First-principles data

With r2SCAN, we obtain for MgMoN2 [P63/mmc] a cell volume per atom of 9.6 Å³/atom. In experiments on it, the volume is 9.68 Å³/atom (298 K, diffraction).

With r2SCAN, we obtain for orthorhombic VRu3Rh2Ir2 intermetallic [Fmmm] a cell volume per atom of 13.6 Å³/atom.

With rev-vdW-DF2, we obtain for tetradymite Bi2Te2S a cell volume per atom of 31.8 Å³/atom. Experiment gives it a volume of 32.29 Å³/atom (diffraction).

Calculations on cubic scandium platinum arsenide (ScPtAs) [F-43m] with r2SCAN yield a cell volume per atom of 19.2 Å³/atom.

With r2SCAN+U, we obtain for triclinic Ni2TiSiO6 [P-1] a cell volume per atom of 10.2 Å³/atom.

Calculations on orthorhombic indium silicide (InSi6) [Cmcm] with r2SCAN yield a cell volume per atom of 19.3 Å³/atom.

With r2SCAN+rVV10, we obtain for hexagonal BN a cell volume per atom of 8.8 Å³/atom. Experiment gives it a volume of 9.04 Å³/atom (diffraction).

Calculations on orthorhombic Ti2MoSn intermetallic [Cmcm] with r2SCAN yield a cell volume per atom of 17.1 Å³/atom.